Calculated properties

- rock-salt LaTe [Fm-3m], -4.5% biaxial strain in the (111) plane, other dimensions held: PBE lowest Γ-point phonon frequency excluding acoustic modes (imaginary reported as negative) 169.5 cm^-1
- TaYO4 [I41/amd, #141]: PBE lowest Γ-point phonon frequency excluding acoustic modes (imaginary reported as negative) 80.73 cm^-1
- Pt2Ti2GeSi [P-4m2, #115], [001]–[110] shear strain: +2.25%: PBEsol (remark: without LO-TO splitting) maximum zone-center phonon frequency (no LO-TO splitting) 341 cm^-1
- ZrTiN2 [P-6m2, #187], fixed HfZrN2 cell: r2SCAN product of resistivity and electron mean free path along the c direction 8.621 10⁻¹⁶ Ω m²
- K [Im-3m], -2% uniaxial strain along [110]: MACE-MPA-0 (machine-learned potential) atomic volume 74 Å3/atom [experiment: unstrained K (Im-3m): volume = 71.77 Å³/atom (66 K, diffraction)]
- InPdAu2 [P3m1, #156]: r2SCAN atomic volume 18 Å3/atom
- Au3CuSc4 [Im-3m, #229]: r2SCAN (remark: doubtful: the cell and its end members may not have kept one structure) energy of mixing ΔE_mix (reference states: ScAu and ScCu, both in space group Pm-3m) -3.159 meV atom⁻¹
- LiNi2Sn [Fm-3m]: SCAN heat of formation -0.3 eV per atom
- AlGaN2 [R3m, #160], +1.6% biaxial (0001) strain at constant perpendicular cell length: PBE0@PBE computed E_g (direct) 4.428 eV
- L12 Co3Ta [Pm-3m, #221], +1% axial strain in the [001] direction: PBE computed band-gap energy 0.0 eV
- Al3Ag [Pm-3m, #221]: PET-OMAD-S (machine-learned potential) G_VRH 33.16 GPa, VRH Young's modulus 88.70 GPa, C11 127.9 GPa, C12 72.44 GPa, C44 37.37 GPa, VRH Poisson's ratio 0.337
- NbSiAs [P4/nmm], at 2 GPa: PBEsol density of states N(E) averaged over approximately E_F ± 0.2 eV 0.192 states/eV per atom, Drude ħω_p (rms average over x, y and z) 2.151 eV, in-plane Drude plasma frequency 2.194 eV, Drude plasma frequency for light polarized along c 2.064 eV, mean ρ_0 × λ over crystal directions 45.09 10⁻¹⁶ Ω m², (ρλ)_ab 42.33 10⁻¹⁶ Ω m²
- PdRuHfSi2 [I-4m2, #119], fixed HfRuNiSi2 cell: PBEsol electron-phonon resistivity at 300 K 14 micro-ohm cm
- wurtzite ZnTe, at 3 GPa: PET-OMAD-S (machine-learned potential) average lattice thermal conductivity at 300 K 15.91 W/(m·K), κ_ph(300 K) perpendicular to the c axis 15.22 W/(m·K), c-axis phonon thermal conductivity κ_ph at T = 300 K 17.27 W/(m·K), average κ_L at 300 K (isotopically pure) 16.71 W/(m·K) [experiment: ZnTe (F-43m) at ambient pressure: thermal conductivity = 0.18 W/(cm K) (300 K, lattice part); ZnTe (cubic, F-43m) at ambient pressure: thermal conductivity = 0.18 W/(cm K) (300 K)]
- cubic Laves phase Al2La: vdW-DF2 density of states N(E) averaged over approximately E_F ± 0.2 eV 0.631 states/eV per atom
- Ni2Y [Fd-3m, #227]: PBEsol (remark: without LO-TO splitting) maximum zone-center phonon frequency (no LO-TO splitting) 264 cm^-1